Computed values

crystal, space group, case, functional, computed E_g [eV], experiment
Na2Al4O7, "P-3, trigonal", -, r2SCAN, 4.7, -
HgCd3Ga4As4S4, "Pm, monoclinic", -, HSE06, 1.4, -
Fe5TiO9, "Cc, monoclinic", -, r2SCAN, 0.2, -
Mn3TaO8, "P1, triclinic", -, HSE06, 2.1, -
Tl2Ta2SiBAsO12, "P212121, orthorhombic", -, HSE06, 5.2, -
fergusonite YTaO4, "C2/c, monoclinic", -, HSE06, 5.7, "optical gap = 5.0 eV (single crystal, absorption edge from Tauc plots of polarized transmittance)"
Ca2GeSe3, "P-3m1, trigonal", -, HSE06, 2.2, -
Ba2AsF7, "P21/c, monoclinic", -, r2SCAN+rVV10, 5.6, -
MgInAlS4, "I-4, tetragonal", -, DD-RSH-CAM with spin-orbit coupling, 4.5, -
PbLaBi3Nb2O11Te, "P21/m, monoclinic", -, HSE06, 0.0, -
ZnThN2, R-3m, -, HSE06, 3.0, -
Ga, "R-3m, rhombohedral", spin-unpolarized, r2SCAN, 0.0, "Ga (Cmce): band gap = 0 eV (a metal, no gap)"
zinc-blende BeSe, -, -, evGW0, 4.4, band gap = 4.0 eV
Sr2AuO3, "C2/m, monoclinic", -, an optimally tuned hybrid with spin-orbit coupling, 2.2, -
RbBiS2, "R-3m, rhombohedral", -, r2SCAN, 1.7, "band gap = 1.36 eV (300 K, thermal gap)"
Cu2Si2As3P, "Cmm2, orthorhombic", -, r2SCAN, 0.0, -
BiNb3SbTe5, "Fmm2, orthorhombic", -, HSE06, 1.0, -
NaMgScSe3, "R3m, rhombohedral", -, r2SCAN, 1.9, -
HgCdBr4, "R-3m, rhombohedral", -, an optimally tuned hybrid with spin-orbit coupling, 3.8, -
Sc2O, "Pn-3m, cubic", -, r2SCAN, 0.0, -
C10H17, "P-1, triclinic", -, HSE06+D3, 3.6, -
FePdSb2Te2, "P21, monoclinic", -, r2SCAN, 0.0, -
Ge5Te2, P-4m2, -, HSE06, 0.0, -
HfZrO4, "P-4m2, tetragonal", -, G0W0 with spin-orbit coupling, 6.4, -
ScGa7N8, "Cm, monoclinic", -, an optimally tuned hybrid with spin-orbit coupling, 3.6, -
Ge3Te2S6, "Cccm, orthorhombic", -, r2SCAN+rVV10, 0.0, -
PbSn3O8, P2/m, -, G0W0 with spin-orbit coupling, 2.2, -
CaAl2Sb2, "R-3m, rhombohedral", -, HSE06, 0.3, -
Ag2MnTeO6, "P-31c, trigonal", -, r2SCAN, 1.1, -
SrO2, C2/c, -, HSE06, 5.2, -
GaGeAs, "P3m1, trigonal", -, r2SCAN+rVV10, 0.8, -
LuHO, "P21/c, monoclinic", -, DD-r2SCANH with spin-orbit coupling, 5.8, -